Simulation summary

1. H2 K1 N1 (P21/m, no. 11): r2SCAN+rVV10 ΔEf -0.45 eV per atom [experiment: formation enthalpy = -128.9 kJ/mol (powder, 298.15 K, National Bureau of Standards selected thermochemical value)]